Simulation summary

rSCAN run on Na2Ti2Sb2O in I4/mmm, neutral vacant Na site, 35-atom cell, μi = μi(pure element) (remark: doubtful: it includes the strain energy of another functional's geometry) finished: formation energy = 1.00 eV
PBE run on Sr2ZrPbO6 in Fm-3m finished: bulk modulus = 133 GPa
PBE run on MnFePtNi in Pmm2 finished: lattice constant a = 2.726 Å, lattice constant b = 3.588 Å, lattice constant c = 5.396 Å
HSE06@PBE run on AlGaO3 in R32, neutral vacant O site (site 2 of 2), 40 atoms/cell finished: theoretical widest gap near the Fermi level = 4.428 eV, theoretical gap between filled and empty levels = 4.428 eV [experimental value: AlGaO3 (alloy, R-3c): band gap 6.45 eV (film, XPS energy-loss onset)]
revTPSS run on HfSnO4 in Pmma, N atom occupying an O lattice site (next to 1 Hf and 1 Sn), N doping level: 12.5% finished: theoretical gap between filled and empty levels = 0.504 eV
PBEsol run on YRu2Si2 in I4/mmm, neutral Ru-on-Y antisite, 25-atom cell, μi = μi(pure element) finished: formation energy = 4.62 eV
BLYP run on PbSnSSe in R3m, In substituting for Sn, 1 in 7 (remark: doubtful: it includes the strain energy of another functional's geometry) finished: substitution energy = 0.28 eV
PW91 run on NbMoN2 in P-6m2 finished: density of states within about 0.2 eV of the Fermi level = 0.440 states/eV per atom, mean Fermi velocity = 4.009 10⁵ m/s
PBEsol run on BaZnAsF in P4/nmm, neutral vacant As site, 32-atom cell, μi = μi(pure element) (remark: doubtful) finished: formation energy = 2.44 eV
SevenNet-l3i5 (machine-learned potential) run on Ga3Al2As5 in R3m, neutral vacant As site (site 3 of 5), 40-atom cell, μi = μi(pure element) finished: formation energy = 2.87 eV
HSE06 run on B3NP2 in Imm2, (100) surface plane, t_film = 6.0 Å finished: electron affinity = 4.25 eV
MACE-MPA-0 (machine-learned potential) run on Sr2ZrTiO6 in I4/m, P substituting for O (6-fold site), 1 in 24 finished: substitution energy = 6.89 eV
WC run on Ni3Zn2O8 in P6_3mc, neutral vacant Zn site (4-fold site), 26-atom cell, μi = μi(pure element) (remark: doubtful: it includes the strain energy of another functional's geometry) finished: formation energy = 4.82 eV
LDA run on Ge7Si5 in P1, Bi substituting for Ge (next to 3 Ge and 1 Si), 1 in 21 (remark: doubtful: it includes the strain energy of another functional's geometry) finished: substitution energy = 1.45 eV
LDA run on Cu2Al3 in I4/mmm, (101) surface plane, t_film = 5.4 Å finished: density of states within about 0.2 eV of the Fermi level = 0.480 states/eV per atom
vdW-DF-cx run on tetragonal HfO2, (100) surface plane, t_film = 7.1 Å finished: surface energy = 1.46 J/m²